First-principles data

Formula  Space group  System  observed  Functional  Remark  Result
Pb$_2$HgS$_2$Cl$_2$  #12  (001)-plane biaxial strain: +2%  -  r2SCAN meta-GGA  -  hole effective mass (harmonic mean over directions) 1.971 m_e; energy difference ΔE with respect to the unstrained lattice 4.259 meV atom⁻¹; ⟨σ$_∥$⟩ (tension positive) 1.198 GPa
Al$_6$Te$_2$Se$_3$S  #156  +2% biaxial strain in (0001), no Poisson relaxation  -  HSE06+D3  -  calculated direct gap E$_g$,dir 2.164 eV; energy difference ΔE with respect to the unstrained lattice 6.966 meV atom⁻¹; ⟨σ$_∥$⟩ (tension positive) 2.066 GPa
K$_4$AuCuAsP  #8  at p = 2 GPa  -  HSE06 hybrid DFT  -  lattice constant a 7.481 Å; cell length b 9.713 Å; unit-cell edge length c 5.790 Å; ρ$_{calc}$ 4.127 g/cm³; average nearest-neighbour interatomic distance 2.800 Å; distance from potassium to the closest atom in its first coordination shell 3.288 Å
Ti4CoS8  C2/m  -  -  HSE06 hybrid DFT  -  net spin moment 0.10 Bohr magnetons per atom
LiCrS$_2$  #12  -  -  HSEsol  -  calculated energy gap 2.04 eV
Ce2CoNiN  P4/mmm  -  -  MACE-MPA-0 (machine-learned potential)  -  compression modulus 104 GPa
C$_{10}$H$_8$Cl$_2$CuI$_2$N$_2$  #2  -  volume = 13.66 Å³/atom (120 K, diffraction)  r2SCAN+D3(BJ)  -  atomic volume 13.4 Å3/atom
Cu$_2$Ge  #189  -  -  HSE06 hybrid DFT  -  calculated energy gap 0.00 eV
CrRh  #51  -  -  MACE-MPA-0 (machine-learned potential)  -  compression modulus 184 GPa
V$_2$Mn$_3$Al  #65  -  -  PET-OMat-S (machine-learned potential)  -  formation energy per atom -0.32 eV per atom
Ba$_2$NiI  #11  -  -  PBEsol+DMFT  -  largest persistent d-electron local moment in the paramagnet 0.006 μB; largest equal-time local magnetic moment of any d shell 0.436 μB; mass enhancement factor 1.000
Zr$_4$PtCu  #97  (100)-plane biaxial strain: +2%  -  DFT (PBEsol)  -  calculated energy gap 0.00 eV
Mn$_6$Si  #166  -  -  r2SCAN meta-GGA  doubtful  mean density of states in a window of roughly ±0.2 eV centred on E$_F$ 0.635 states/eV per atom; spin polarisation in the vicinity of the Fermi level -14.84 %; largest single-site spin moment (m$_{max}$) 3.654 μB
C$_{17}$H$_{15}$NO$_4$  #1  at p = 3 GPa  C17H15NO4 (P1) at ambient pressure: volume = 10.02 Å³/atom (293 K, diffraction)  r2SCAN+D3(BJ)  doubtful: the cell isn't fully relaxed  atomic volume 8.1 Å3/atom
Ca$_2$SnO$_4$ (dicalcium stannate)  #55  (010)-plane biaxial strain: +3%  -  HSE06 hybrid DFT  -  d$_{max}$ from O to its first coordination shell 2.517 Å; perpendicular strain ε$_⊥$ along the (010) normal -2.799 %
BaAl$_2$Ga$_2$O$_7$  #176  -  -  r2SCAN+rVV10+SOC  -  hole effective mass (harmonic mean over directions) 2.250 m_e
Ag2FeCuP2O8  P-4  -  -  DFT (PBEsol)  -  largest single-site spin moment (m$_{max}$) 3.532 μB
Ba$_2$PtCoSb$_2$  #187  -  -  optB86b-vdW+SOC  -  net spin moment 0.26 Bohr magnetons per atom
RhCo$_7$  #187  (11$\bar{2}$0)-plane biaxial strain: +2.4%  -  r2SCAN meta-GGA  -  perpendicular strain ε$_⊥$ along the (11$\bar{2}$0) normal -2.060 %
LuPtC$_2$  #129  -  -  DFT (PBEsol)  -  atomic volume 12.6 Å3/atom
Gd2MoO6  I-42m  -  -  M06-SX  -  largest single-site spin moment (m$_{max}$) 6.892 μB
C14H10N4  P-1  -  -  r2SCAN+D3(BJ)  -  formation energy per atom 0.06 eV per atom
Cu$_6$GeWSe$_8$  #216  -  -  r2SCAN meta-GGA  -  formation energy per atom -0.36 eV per atom
Pt$_3$CuZn$_4$  #63  -  -  DFT-LDA  -  calculated energy gap 0.00 eV
stannite copper cadmium tin sulphide  #121  uniaxial strain ε = +0.5% along [110]  -  AM05  -  atomic volume 21.0 Å3/atom
Y$_2$Ni$_2$O$_7$  #227  -  -  r2SCAN meta-GGA  -  compression modulus 208 GPa
Cd2WNbN4  P-6m2, hexagonal  -  -  DFT-LDA  -  mean density of states in a window of roughly ±0.2 eV centred on E$_F$ 0.358 states/eV per atom
La$_4$NiO$_8$  #65  uniaxial strain ε = -0.5% along [001]  -  r2SCAN meta-GGA  -  d$_{max}$ from Ni to its first coordination shell 2.001 Å; mean lateral strain ε$_{lat}$ 0.157 %
Pb$_2$CoSbO$_6$  #225  -  -  r2SCAN meta-GGA  -  avg. NN distance at the Sb site (6 neighbors) 1.980 Å
Pb$_2$SnSTe$_2$  #139  at p = 4.5 GPa  -  DFT (PBEsol)  -  atomic volume 28.2 Å3/atom
YbZn  #221  in the unit cell of YbPt  -  rVV10  -  Fermi velocity averaged over the Fermi surface 2.177 10⁵ m/s
Pb$_3$Zn$_5$S$_6$Te$_2$  #156  in the unit cell of Cd$_3$Zn$_5$S$_6$Te$_2$  -  vdW-DF2  doubtful  hole effective mass (harmonic mean over directions) 0.339 m_e